First-principles data

## rock-salt NaCl [Fm-3m, #225]
LAK results
P-wave velocity: 5.02 km/s
transverse elastic wave velocity: 2.88 km/s
Θ_D: 339 K
experiment: longitudinal speed of sound 4.536 km/s (295 K, Voigt-Reuss-Hill average of measured elastic constants), transverse speed of sound 2.71 km/s (rock salt, 293 K), Debye temperature 297 K

## Cr2AlC MAX phase [P63/mmc]
vdW-DF-cx results
P-wave velocity: 8.26 km/s
transverse elastic wave velocity: 5.05 km/s
Θ_D: 749 K
experiment: longitudinal speed of sound 8000 m/s (approximate, from two later studies), transverse speed of sound 4770 m/s, or 4.77 km/s (211 MAX phase), Debye temperature 644 K (211 MAX phase, from elastic constants)

## bismuth copper oxyselenide [P4/nmm, #129]
PBE+D3 results
P-wave velocity: 3.88 km/s
transverse elastic wave velocity: 2.01 km/s
Θ_D: 259 K
experiment: longitudinal speed of sound 3290 m/s, transverse speed of sound 1900 m/s (298 K), Debye temperature 243 K (polycrystal, from elastic constants, from ultrasonic speeds of sound)

## half-Heusler titanium cobalt antimonide
BEEF-vdW results
P-wave velocity: 5.66 km/s
transverse elastic wave velocity: 3.17 km/s
Θ_D: 407 K
experiment: longitudinal speed of sound 5.699 km/s, transverse speed of sound 3.23 km/s (half-Heusler, ceramic), Debye temperature 416 K (polycrystal, from elastic constants, from speeds of sound)

## AlB2-type chromium diboride
AM05 results
P-wave velocity: 9.58 km/s
transverse elastic wave velocity: 5.58 km/s
Θ_D: 947 K
experiment: Debye temperature 726 K

## full-Heusler LiPd₂Ge
PBE+D3 results
P-wave velocity: 4.58 km/s
transverse elastic wave velocity: 2.00 km/s
Θ_D: 266 K
experiment: Debye temperature 244 K (from the heat capacity's T³ term, on a polycrystal)

## PdPb₂ [I4/mcm, #140]
SCAN results
P-wave velocity: 2.87 km/s
transverse elastic wave velocity: 1.24 km/s
Θ_D: 145 K
experiment: Debye temperature 152 K (calorimetric, low-temperature specific heat)

## B3 aluminum arsenide
r2SCAN+rVV10 results
P-wave velocity: 6.07 km/s
transverse elastic wave velocity: 3.46 km/s
Θ_D: 401 K
experiment: longitudinal speed of sound 5.7 km/s (approximate, derived from GaAs/AlAs superlattice line frequencies with elastic model, along growth axis, Raman folded acoustic phonons), Debye temperature 400 K (sphalerite)

## fluorite calcium fluoride
optB88-vdW results
P-wave velocity: 6.65 km/s
transverse elastic wave velocity: 3.60 km/s
Θ_D: 498 K
experiment: longitudinal speed of sound 6.674 km/s (fluorite, 295.5 K, Hill average of single-crystal constants, pulse ultrasonic), transverse speed of sound 3.64 km/s (isotropic average), Debye temperature 474 K (from Debye-type fit to thermal expansion)

## KOs2O6 [Fd-3m]
optB88-vdW results
P-wave velocity: 6.03 km/s
transverse elastic wave velocity: 3.50 km/s
Θ_D: 473 K
experiment: Debye temperature 280 K (β-pyrochlore)

## NGO [Pnma, #62]
rVV10 results
P-wave velocity: 6.03 km/s
transverse elastic wave velocity: 3.23 km/s
Θ_D: 464 K
experiment: Debye temperature 514.2 K (77 K, from elastic constants, ultrasonic elastic constants)

## C-type yttria
PBE+D3 results
P-wave velocity: 6.71 km/s
transverse elastic wave velocity: 3.53 km/s
Θ_D: 477 K
experiment: longitudinal speed of sound 6.931 km/s (polycrystal, 99.7% dense, ultrasonic), transverse speed of sound 3.712 km/s (polycrystal, 99.7% dense, ultrasonic), Debye temperature 460 K (bixbyite)